Simulation summary

## orthorhombic MnV2O5 (space group Cmcm)
DFT (r2SCAN) results
V/N: 11.2 A^3/atom

## tetragonal Mg2TiIn4 (space group I4/mmm)
DFT (r2SCAN) results
V/N: 22.7 A^3/atom

## hexagonal Ca2Pt6As3 (space group P-62m)
DFT (r2SCAN) results
V/N: 18.5 A^3/atom

## AuBe5-type ZrCu5
DFT (r2SCAN) results
V/N: 13.2 A^3/atom

## orthorhombic Cu2Se3 (space group Fdd2)
B3LYP results
V/N: 24.9 A^3/atom

## HfZr5Zn4 (space group P4mm)
DFT (r2SCAN) results
V/N: 19.4 A^3/atom

## Zr5Os (space group C2/m)
DFT (r2SCAN) results
V/N: 21.2 A^3/atom

## trigonal Fe2Co3Ge (space group P-3m1)
DFT (r2SCAN) results
V/N: 11.6 A^3/atom

## Li3Ba2AgBi4 (space group P-4m2)
r2SCAN+rVV10 results
V/N: 27.8 A^3/atom

## spinel CuAl5S8
r2SCAN+rVV10 results
V/N: 17.4 A^3/atom

## hexagonal NaBeAs (space group P63/mmc)
DFT (r2SCAN) results
V/N: 18.7 A^3/atom
experimental value: volume 18.85 Å³/atom (diffraction)

## orthorhombic Rb2Te3 (space group Pnma)
HSEsol results
V/N: 39.5 A^3/atom
experimental value: volume 40.83 Å³/atom (diffraction)

## orthorhombic AlTi2O5 (space group Cmcm)
r2SCANh results
V/N: 10.8 A^3/atom

## tetragonal In2AlP3 (space group I-4m2)
r2SCAN+rVV10 results
V/N: 23.6 A^3/atom

## rhombohedral Bi3AsTe6 (space group R3m)
optB86b-vdW results
V/N: 32.9 A^3/atom

## CsLuS2 (space group P63/mmc)
DFT (r2SCAN) results
V/N: 27.8 A^3/atom

## Mg2NbN3 (space group C2/c)
hybrid DFT (HSE06) results
V/N: 12.2 A^3/atom

## β-MgMoO4
DFT (r2SCAN) results
V/N: 13.4 A^3/atom
experimental value: volume 13.23 Å³/atom (293 K, diffraction)

## Ta2Sb4O11 (space group P-1)
DFT (r2SCAN) results
V/N: 14.8 A^3/atom

## tetragonal MgNi2O4 (space group I41/amd)
r2SCAN+U results
V/N: 10.0 A^3/atom

## rhombohedral La6UO12 (space group R-3)
hybrid DFT (HSE06) results
V/N: 16.5 A^3/atom
experimental value: volume 16.62 Å³/atom (diffraction)

## cubic Cd3ZnS4 (space group P-43m)
HSEsol results
V/N: 23.2 A^3/atom

## trigonal Al2V4O9 (space group P-3c1)
DFT (r2SCAN) results
V/N: 9.5 A^3/atom

## rhombohedral LuSc(BO3)2 (space group R-3)
DFT (r2SCAN) results
V/N: 10.6 A^3/atom